{"compound": "Cs2KRbAu2P2", "space_group": "Pm", "system": "P = 2 GPa", "method": "HSE", "computed E_g [eV]": 1.33}
{"compound": "PbSnS2", "space_group": "R-3m", "measured": "PbSnS2 (Pnma): optical gap 1.05 eV", "method": "HISS", "computed E_g [eV]": 0.32}
{"compound": "Ni2PtTe6", "space_group": "R-3", "method": "PBEsol+DMFT", "computed E_g [eV]": 0.00}
{"compound": "Ba2GeO4 (barium orthogermanate)", "space_group": "I4/mmm", "method": "HSE", "computed E_g [eV]": 4.14}
{"compound": "Y2AuCu", "space_group": "P4/mmm", "method": "HSE", "computed E_g [eV]": 0.00}
{"compound": "Rb2HgSe2", "space_group": "I4/mmm", "system": "at the lattice parameters of K2HgSe2", "method": "HSE", "computed E_g [eV]": 2.53}
{"compound": "RhPdZnGa", "space_group": "F-43m", "method": "r²SCAN+rVV10", "computed E_g [eV]": 0.00}
{"compound": "ordered Ge0.75Si0.25", "space_group": "P3m1", "system": "+2% (0001) biaxial strain", "method": "N12-SX", "computed E_g [eV]": 0.45}
{"compound": "AlB4N5", "space_group": "I-4m2", "system": "uniaxially strained by +2% along [110]", "method": "HSE", "computed E_g [eV]": 4.55}
{"compound": "Li2SnO3 (lithium stannate)", "space_group": "Cmmm", "system": "uniaxially strained by +1.2% along [100]", "method": "HSE", "computed E_g [eV]": 4.12}
{"compound": "CsK4CuO2S", "space_group": "P4/mmm", "system": "at the lattice parameters of RbK4CuO2S", "method": "r²SCAN+D3(BJ)", "computed E_g [eV]": 1.58}
{"compound": "trirutile magnesium tantalate", "system": "under biaxial strain of +3% in the (001) plane, other dimensions fixed", "measured": "unstrained MgTa2O6 (P42/mnm): band gap 4.28 eV (absorption edge in optical transmission)", "method": "r²SCAN", "computed E_g [eV]": 3.20}
{"compound": "MgSnBr6", "space_group": "R-3", "method": "evGW0@r²SCAN", "computed E_g [eV]": 3.22}
{"compound": "Ca2NI", "space_group": "P63/mmc", "method": "HSE", "computed E_g [eV]": 3.44}
{"compound": "Rb2HgZnF6", "space_group": "Fm-3m", "method": "HSE", "computed E_g [eV]": 3.68}
{"compound": "CdAl4As4Se", "space_group": "R3m", "method": "DFT-LDA", "computed E_g [eV]": 1.43}
{"compound": "V3MoSi2", "space_group": "Cmmm", "system": "at the lattice parameters of Ti3MoSi2", "method": "HSE", "computed E_g [eV]": 0.00}
{"compound": "Sc2Co3Ga", "space_group": "R-3m", "system": "at 10 GPa", "method": "rVV10", "computed E_g [eV]": 0.00}
{"compound": "ScSbS2", "space_group": "P1", "system": "at the lattice parameters of ScBiS2", "method": "rev-vdW-DF2", "computed E_g [eV]": 0.80}
{"compound": "ZrMnCoGe", "space_group": "F-43m", "system": "-1.5% biaxial strain in the (001) plane", "method": "HSE", "computed E_g [eV]": 1.15}
{"compound": "Ga4GeP2Se", "space_group": "I-42m", "method": "GW (G₀W₀@HSE06)", "computed E_g [eV]": 1.75}
{"compound": "Hf2GaN", "space_group": "P63/mmc", "system": "uniaxially strained by +0.5% along [1-100]", "method": "HISS", "computed E_g [eV]": 0.00}
{"compound": "Ba3P2O2Se6", "space_group": "P-3m1", "method": "HSE", "computed E_g [eV]": 1.96}
{"compound": "TiN2O6F2", "space_group": "P-3", "method": "HISS", "computed E_g [eV]": 5.23}